First-principles data

| compound | symmetry | case | functional | remark | result | observed |
|---|---|---|---|---|---|---|
| CuAuTiHf | P4mm | (1 1 0) surface, 9.3-Å-thick slab | r²SCAN+SOC | - | DOS near EF (about ±0.2 eV) 0.652 states/eV per atom | - |
| Te | Pm-3m | (1 1 0) surface, 11.1-Å-thick slab | HSE12s+SOC | - | theoretical band gap Eg 0.00 eV | bulk Te (hexagonal, P3121): band gap = 0.34 eV |
| Sn3Rh2RuMg3 | P-62m | (10-10) surface, 13.0-Å-thick slab | DFT-r2SCAN | - | work function Φ 4.26 eV | - |
| Pd3NbZr4 | - | film, in (110) orientation,, thickness ≈ 7 Å, Pt substituted for the outermost Pd | DFT-HSE06 | - | DOS near EF (about ±0.2 eV) 1.043 states/eV per atom | - |
| Y8Ge3PS4 | R-3m | neutral S-on-Ge antisite, 32-atom simulation cell, with respect to the elemental phases | SevenNet-l3i5 (machine-learned potential) | - | E_form -2.52 eV | - |
| BaVF6 | R-3 | (11-20) surface, 7.4 Å film | TASK | - | net spin moment 0.12 μ_B/atom | - |
| SnHf2S5Se | - | neutral Hf vacancy defect (next to 6 S) in a sheet, supercell of 27 atoms | DFT (LDA) | doubtful | electron affinity χ 5.41 eV | - |
| HgPb2F6 | Immm | (1 0 0) surface, 8.2-Å-thick slab | DFT-HSE06 | - | average nearest-neighbor distance ⟨dNN⟩ 2.305 Å; distance between the top and bottom atomic planes of the slab 6.085 Å; shortest interatomic distance 2.256 Å | - |
| NbS | P-3m1 | Nb-site Sc, sublattice concentration 1/18 | DFT-r2SCAN | doubtful: it includes the strain energy of another functional's geometry | energy of substitution -2.08 eV | - |
| GaCuSrN | P4/nmm | (1 0 0) surface, 15.0-Å-thick slab | DFT-r2SCAN | - | average nearest-neighbor distance ⟨dNN⟩ 2.153 Å; distance between the top and bottom atomic planes of the slab 13.38 Å; shortest interatomic distance 1.785 Å | - |
| Pd3Se2 | Cmcm | Se-site Cl (8-fold site), sublattice concentration 1/12 | TM | - | DOS near EF (about ±0.4 eV) 0.599 states/eV per atom | - |
| AuMgP | P3m1 | - | vdW-DF3-opt1 | doubtful: it includes the strain energy of another functional's geometry | ΔEf -0.37 eV per atom | - |
| AlIn5As6 | P-1 | neutral In vacancy defect (site 1 of 3), 36-atom simulation cell, with respect to the elemental phases | DFT-HSE06 | doubtful: it includes the strain energy of another functional's geometry | E_form 0.47 eV | - |
| InPt7 | Fm-3m | In-site Ag, sublattice concentration 1/4 | optPBE-vdW | - | DOS near EF (about ±0.4 eV) 1.096 states/eV per atom | - |
| NiRhY4 | C2/c | (1 1 0) surface, 12.4-Å-thick slab | HSEsol | - | DOS near EF (about ±0.2 eV) 0.746 states/eV per atom | - |
| GeSi11 | C222 | Ge-site Bi, sublattice concentration 1/4 | DFT-HSE06 | - | theoretical largest energy gap near the Fermi level 0.896 eV; theoretical ε(lowest unoccupied) − ε(highest occupied) 0.000 eV | - |
| NbBiBa2O6 | I4/m | - | DFT-HSE06 | - | theoretical largest energy gap near the Fermi level 3.298 eV; theoretical ε(lowest unoccupied) − ε(highest occupied) 3.298 eV | NbBiBa2O6 (double perovskite, R-3): band gap = 2.8 eV (film, 300 K, UV-vis-NIR absorption) |
| SmCsSe2 | R-3m | - | DFT-HSE06 | - | theoretical band gap Eg 0.00 eV | - |
| Ga6ZrMg | P4/mmm | neutral Mg-on-Ga antisite (site 1 of 2), supercell of 32 atoms | DFT-HSE06 | - | DOS near EF (about ±0.4 eV) 0.308 states/eV per atom | - |
| HgCd2Te3 | P3m1 | Cd-site In (site 4 of 4), sublattice concentration 1/12 | MGGAC | - | theoretical largest energy gap near the Fermi level 1.017 eV; theoretical ε(lowest unoccupied) − ε(highest occupied) 0.000 eV | - |
| ZnCd2S2Te | Imm2 | (1 0 0) surface, 8.3-Å-thick slab | DFT-r2SCAN | - | theoretical smallest valence-to-conduction band gap at the same k-point 1.866 eV | - |
| Zn6CdSe7 | R3m | neutral O interstitial defect, 42-atom simulation cell, with respect to the elemental phases | DFT-r2SCAN | - | E_form 0.10 eV | - |
| AlZn2MgCa | I-4m2 | - | DFT-r2SCAN | - | atomic volume 20.6 Å³/atom | - |
| W2SeTe3 | Pmc2_1 | freestanding sheet, layer count 2 | HSE12s | - | theoretical smallest valence-to-conduction band gap at the same k-point 1.203 eV | - |